1. Ba3Mg2CdO6 (C2, monoclinic): PBEsol formation enthalpy -2.36 eV atom⁻¹
2. Mg2Hg2Se3Te (R3m): HSE06 calculated minimum vertical band gap 0.840 eV
3. TaPd2Al (P4/mmm, tetragonal), ε_biax = +1% in the (001) plane: HSE06 softest optical mode frequency at q = 0 (negative if unstable) 116.1 1/cm
4. La4ZrPb3O4 (I4mm): HSE06 average DOS within approximately ±0.4 eV of the Fermi level 0.216 states/eV per atom
5. Zr2CuAs4 (P-4m2, tetragonal), ε_biax = +0.75% in the (001) plane: HISS atomic volume 18.4 Å3/atom
6. Zn2SnSeS3 (Cm, monoclinic): LDA formation enthalpy -0.63 eV atom⁻¹
7. SiS2 (P6322, hexagonal): rev-vdW-DF2 atomic volume 28.2 Å3/atom; vs experiment: SiS2 (I-42d): volume = 21.34 Å³/atom (diffraction)
8. Cd2HgSe3 (Cc, monoclinic), ε_biax = -0.75% in the (001) plane: PBEsol E_strained − E_unstrained 0.791 meV atom⁻¹, average in-plane normal stress (+ tensile, − compressive) -0.613 GPa
9. AgCuCdSiTe4 (I-4, tetragonal): SevenNet-l3i5 (machine-learned potential) bulk modulus B0 40 GPa
10. Ca2Au2AsP (C2/m, monoclinic): PET-OMat-S+D3(BJ) (machine-learned potential) atomic volume 20.9 Å3/atom
11. Ti2CSi (Imm2, orthorhombic): r2SCAN (remark: doubtful: the cells may differ in a second way, such as a distortion that only some of them made, so their differences needn't come from the stated change) average DOS within approximately ±0.2 eV of the Fermi level 0.818 states/eV per atom, average Fermi velocity 2.148 10⁵ m/s, isotropically averaged Drude plasma energy 3.334 eV, orientationally averaged ρλ figure of merit 11.67 10⁻¹⁶ Ω m²
12. Lu3HfPd4 (Cm, monoclinic): vdW-DF-cx average DOS within approximately ±0.2 eV of the Fermi level 0.565 states/eV per atom
13. PbGeTeO6 (P312): LDA calculated Eg 2.10 eV
14. CaZn3Te4 (P-4m2, tetragonal): PBEsol (remark: doubtful: the cell is unstable against strain in DFT) single-crystal elastic constant C11 69.51 GPa, single-crystal elastic constant C12 19.09 GPa, single-crystal elastic constant C13 35.46 GPa, single-crystal elastic constant C33 66.08 GPa, single-crystal elastic constant C44 -21.90 GPa
15. AgHg2GaS4 (I-42m, tetragonal), (001) biaxial strain, ε∥ = +2%, ε⊥ = 0: HSE06 nearest-neighbor distance averaged over all atoms 2.425 Å, shortest Hg nearest-neighbour distance 2.591 Å, largest Hg–ligand distance in the first coordination shell 2.591 Å
16. TiPtCu4 (F-43m, cubic), sheared by +1.5% between the [110] and [001] axes: r2SCAN (remark: without LO-TO splitting) highest-frequency Γ mode without LO–TO splitting 386 1/cm
17. Cu2In (C2/c, monoclinic), ε_biax = -1.2% in the (010) plane: HSE06 (remark: without LO-TO splitting) highest-frequency Γ mode without LO–TO splitting 207 1/cm
18. CsNdS2 (P63/mmc, hexagonal): Hartree-Fock net magnetization 0.75 μB/atom
19. ZrHf2SSe5 (P3m1, trigonal): rVV10 atomic volume 25.4 Å3/atom
20. Al5Ga (Cmmm, orthorhombic): SG4 formation enthalpy 0.00 eV atom⁻¹
21. In2Au3Sb5 (R3m, rhombohedral): LDA average DOS within approximately ±0.2 eV of the Fermi level 0.556 states/eV per atom
22. Mg3Sr (Fm-3m, cubic): vdW-DF formation enthalpy -0.06 eV atom⁻¹
23. NaSbTe2 (P4mm): r2SCAN atomic volume 32.3 Å3/atom
24. LaNiZnAl (R3m): LDA calculated Eg 0.00 eV
25. Al4NAs3 (Amm2), +0.5% biaxial strain in the (001) plane: PBEsol E_strained − E_unstrained 0.275 meV atom⁻¹, average in-plane normal stress (+ tensile, − compressive) 0.442 GPa
26. Al5As3O3 (Pmm2, orthorhombic): PBEsol bulk modulus B0 75 GPa
27. Ti2MoB2 (P4/mbm, tetragonal): PET-MAD-S 1.6 (machine-learned potential) single-crystal elastic constant C44 136.3 GPa, ν (Hill average) 0.204, longitudinal sound velocity vl (polycrystalline) 7.860 km s⁻¹, transverse sound velocity vt of the polycrystalline aggregate 4.790 km s⁻¹, Debye temperature derived from elastic moduli 696.6 K
28. ordered Cd0.6Hg0.4Se (R3m, rhombohedral), (10-10) biaxial strain, ε∥ = +1%, ε⊥ = 0: HSE06 calculated minimum vertical band gap 0.611 eV
29. Ga3GeCN3 (Pm, monoclinic), at a pressure of 4.5 GPa: r2SCAN largest N–ligand distance in the first coordination shell 1.965 Å, ΔV/V0 -2.198 %
30. Cs2AgRhF6 (Fm-3m, cubic): PBEsol (remark: without LO-TO splitting) highest-frequency Γ mode without LO–TO splitting 477 1/cm
31. Ti3Zn2In (P4/mmm, tetragonal): r2SCAN softest optical mode frequency at q = 0 (negative if unstable) 86.58 1/cm
32. Cu3Al (I4/mmm, tetragonal): r2SCAN+rVV10 atomic volume 11.9 Å3/atom